First-principles data

Calculations on Li2UO4 (space group Cmmm) with r2SCAN+D3(BJ) yield a min. optical phonon freq. at Γ (imag. as negative) of -100.2 cm-1, a relative permittivity ε_r (electronic contribution, averaged over directions) of 3.699 and an orientationally averaged refractive index in the long-wavelength limit of 1.923.

With HSE06+D3(BJ), we obtain for C18H10Cl2 (space group P-1) (P = 4 GPa) a computed lowest direct bandgap of 1.493 eV and a harmonic average of the effective mass of holes over crystal directions of 1.818 m_e.

Calculations on A-type Lu2O3 with GAM yield a computed lowest direct bandgap of 3.677 eV. In the lab, Lu2O3 (Ia-3) shows a band gap of 5.5 eV (optical edge).

With PBEsol, we obtain for Al2 Pb1 Rb2 Sn1 (space group P4mm) (shear strain of +2.25% between the [110] and [001] directions) a total energy per atom referenced to zero strain of 0.475 meV atom⁻¹ and a shear stress of 0.206 GPa.

With PBEsol, we obtain for Ag2 Co2 Ir3 (space group Cm) (biaxially strained by +1.6% in the (001) plane) a cell volume per atom of 14.0 Å³ per atom.

With vdW-DF-cx, we obtain for Ag1 Ga1 Te2 (space group P-4m2) a G_Hill of 17.10 GPa, a modulus of elasticity (Hill average) of 46.70 GPa, an elastic constant C11 of 75.61 GPa, an elastic constant C12 of 39.29 GPa, an elastic constant C13 of 53.65 GPa and an elastic constant C33 of 82.11 GPa.

Calculations on Cd1 S3 Te1 Zn3 (space group R3m) with LDA yield a min. optical phonon freq. at Γ (imag. as negative) of 56.44 cm-1.

With LDA, we obtain for Ba2SrHgO4 (space group P2/m) a computed energy gap of 1.20 eV.

Calculations on Fe3 Pd1 Pt2 (space group P3m1) with LDA yield an average DOS within approximately ±0.2 eV of the Fermi level of 1.174 states/eV per atom, a spin polarisation in the vicinity of the Fermi level of -61.19 % and a largest local spin magnetic moment μ_spin of 2.863 μB.

Calculations on SrCa3Ti4O12 (space group Amm2) with r²SCAN yield a heat of formation of -3.48 eV per atom.

Calculations on Co2 Ir1 Mn3 Si6 (space group C2/m) with HSE06 yield a computed energy gap of 0.00 eV.

With PET-OMat-S (machine-learned potential), we obtain for Ag1 Ga1 Se2 (space group R-3m) a cell volume per atom of 25.0 Å³ per atom. Measurements on Ag1 Ga1 Se2 (I-42d) find a volume of 24.42 Å³/atom (diffraction).

With r²SCAN, we obtain for Pb5Se5Te (space group C2/m) a cell volume per atom of 31.3 Å³ per atom.

Calculations on In1 N4 Sr8 (space group R-3m) with PET-OMAD-S (machine-learned potential) yield a heat of formation of -0.56 eV per atom.

Calculations on Ir8AgAu (space group P2/m) with PBEsol yield an incompressibility of 313 GPa.

Calculations on Cr1 N4 Ti1 W2 (space group P3m1) with CHGNet 0.3.0 (machine-learned potential) yield a cell volume per atom of 9.7 Å³ per atom.